At the DFT-PBE level, orthorhombic Ca3CrN3 [Cmcm, #63] shows a maximum local magnetic moment of 0.56 Bohr magnetons, a J_s of 0.00 T, an abs(P(E_F)) of 0.0 % and a lowest energy among non-FM spin configurations, referenced to FM of -19 meV per magnetic atom.
According to DFT-r2SCAN, ilmenite NiTiO3 [R-3] has a maximum local magnetic moment of 1.62 Bohr magnetons, a J_s of 0.00 T and a lowest energy among non-FM spin configurations, referenced to FM of -5 meV per magnetic atom. In the lab, it shows an ordered moment of 2.2 μB (trigonal, for Ni, 4.2 K) and a saturation moment per atom of 0.446 μB (in a saturating field, 1.5 K, pulsed-field magnetisation).
At the r2SCAN+U+rVV10 level, cubic TiBr2 [Fd-3m, #227] shows a maximum local magnetic moment of 1.62 Bohr magnetons, a J_s of 0.00 T and a lowest energy among non-FM spin configurations, referenced to FM of -21 meV per magnetic atom.
According to r2SCAN+U, Sr2MnTcO6 [I4/mmm] has a maximum local magnetic moment of 3.22 Bohr magnetons, a J_s of 0.19 T, an abs(P(E_F)) of 93 % and a lowest energy among non-FM spin configurations, referenced to FM of -156.2 meV per magnetic atom.
At the DFT-r2SCAN level, MnSb2O4 [P42/mbc] shows a maximum local magnetic moment of 4.14 Bohr magnetons, a J_s of 0.00 T and a lowest energy among non-FM spin configurations, referenced to FM of -39 meV per magnetic atom. When MnSb2O4 (P42/mbc) is measured, the ordered moment is 4.52 μB (for Mn, neutron powder diffraction).
At the DFT-PBE level, inverse trirutile Cr2TeO6 shows a maximum local magnetic moment of 2.24 Bohr magnetons, a J_s of 0.00 T and a lowest energy among non-FM spin configurations, referenced to FM of -74 meV per magnetic atom. As measured, it has an ordered moment of 2.5 μB (tetragonal, for Cr, neutron diffraction).
At the r2SCAN+U level, monoclinic Ag3Fe2O5 [C2/m, #12] shows a maximum local magnetic moment of 3.99 Bohr magnetons, a J_s of 0.00 T, an abs(P(E_F)) of 26 % and a lowest energy among non-FM spin configurations, referenced to FM of -5 meV per magnetic atom.
According to DFT-PBEsol, orthorhombic UMoB4 [Cmmm, #65] (remark: the magnetic order is undecided) has a maximum local magnetic moment of 0.15 Bohr magnetons, a J_s of 0.04 T, an abs(P(E_F)) of 3 % and a lowest energy among non-FM spin configurations, referenced to FM of 0.0 meV per magnetic atom.
According to DFT-r2SCAN, orthorhombic Mn2FeGe [Cmcm, #63] has a maximum local magnetic moment of 3.18 Bohr magnetons, a J_s of 1.92 T, an abs(P(E_F)) of 14 % and a lowest energy among non-FM spin configurations, referenced to FM of 18 meV per magnetic atom.
At the DFT-r2SCAN level, orthorhombic GdF3 (remark: the magnetic order is undecided) shows a maximum local magnetic moment of 6.89 Bohr magnetons, a J_s of 1.62 T and a lowest energy among non-FM spin configurations, referenced to FM of 0.0 meV per magnetic atom. As measured, it has a saturation moment per atom of 1.75 μB (powder, 2 K, VSM magnetometry).
At the r2SCAN+U level, cubic KMoO3 [Pm-3m, #221] (remark: the magnetic order is undecided) shows a maximum local magnetic moment of 0.68 Bohr magnetons, a J_s of 0.19 T, an abs(P(E_F)) of 94 % and a lowest energy among non-FM spin configurations, referenced to FM of 3 meV per magnetic atom.
At the r2SCAN+U level, rhombohedral Tl2Fe2Cr2O11 [R3m, #160] shows a maximum local magnetic moment of 3.84 Bohr magnetons, a J_s of 0.00 T and a lowest energy among non-FM spin configurations, referenced to FM of -205 meV per magnetic atom.
According to DFT-r2SCAN, SrLaTiMoO6 [P21] has a maximum local magnetic moment of 1.42 Bohr magnetons, a J_s of 0.00 T and a lowest energy among non-FM spin configurations, referenced to FM of -84.3 meV per magnetic atom.
At the DFT-r2SCAN level, Lu6MnSb2 [P-62m] shows a maximum local magnetic moment of 3.37 Bohr magnetons, a J_s of 0.03 T, an abs(P(E_F)) of 36 % and a lowest energy among non-FM spin configurations, referenced to FM of 27 meV per magnetic atom.
At the DFT-PBE level, orthorhombic Cs2CoO3 [Cmcm, #63] shows a maximum local magnetic moment of 2.47 Bohr magnetons, a J_s of 0.00 T and a lowest energy among non-FM spin configurations, referenced to FM of -277 meV per magnetic atom.
According to DFT-r2SCAN, SrNi2 [P63/mmc] has a maximum local magnetic moment of 0.45 Bohr magnetons, a J_s of 0.11 T, an abs(P(E_F)) of 42 % and a lowest energy among non-FM spin configurations, referenced to FM of 3 meV per magnetic atom.
At the DFT-r2SCAN level, orthorhombic RbBaFe4P4 [Cmmm, #65] shows a maximum local magnetic moment of 2.58 Bohr magnetons, a J_s of 0.00 T, an abs(P(E_F)) of 0.0 % and a lowest energy among non-FM spin configurations, referenced to FM of -203 meV per magnetic atom.
According to DFT-r2SCAN, rhombohedral Li2MnReO6 [R-3, #148] has a maximum local magnetic moment of 3.66 Bohr magnetons, a J_s of 0.00 T and a lowest energy among non-FM spin configurations, referenced to FM of -57.5 meV per magnetic atom.
At the DFT-r2SCAN level, MnP-type FeAs [Pnma] shows a maximum local magnetic moment of 2.02 Bohr magnetons, a J_s of 0.00 T, an abs(P(E_F)) of 0.0 % and a lowest energy among non-FM spin configurations, referenced to FM of -148.3 meV per magnetic atom. Experiment gives FeAs (Pnma) an ordered moment of 0.5 μB (for Fe, taking the order as a simple spiral, at 4 K, by neutron diffraction, on a powder).
According to DFT-r2SCAN, NaCuMnTe2 [P3m1] has a maximum local magnetic moment of 4.22 Bohr magnetons, a J_s of 0.00 T and a lowest energy among non-FM spin configurations, referenced to FM of -79 meV per magnetic atom.
According to DFT-r2SCAN, tetragonal MgCrAs [P4/nmm, #129] has a maximum local magnetic moment of 3.78 Bohr magnetons, a J_s of 0.00 T, an abs(P(E_F)) of 0.0 % and a lowest energy among non-FM spin configurations, referenced to FM of -345 meV per magnetic atom.
According to r2SCAN+U, rhombohedral Ba2ScWO6 [R-3m, #166] has a maximum local magnetic moment of 0.43 Bohr magnetons, a J_s of 0.00 T and a lowest energy among non-FM spin configurations, referenced to FM of -4 meV per magnetic atom.
At the DFT-r2SCAN level, monoclinic Sr2CoO4 [P2_1, #4] shows a maximum local magnetic moment of 2.90 Bohr magnetons, a J_s of 0.00 T and a lowest energy among non-FM spin configurations, referenced to FM of -12 meV per magnetic atom.
According to r2SCAN+U, inverse spinel MgFe2O4 [Imma, #74] has a maximum local magnetic moment of 3.94 Bohr magnetons, a J_s of 0.00 T and a lowest energy among non-FM spin configurations, referenced to FM of -211 meV per magnetic atom. Measurements on MgFe2O4 (spinel, Fd-3m) find an ordered moment of 2.48 μB (for Fe, Fe3+ on octahedral B site, 14 mol% Mg on A sites, neutron diffraction) and a saturation magnetisation of 0.138 T (298 K).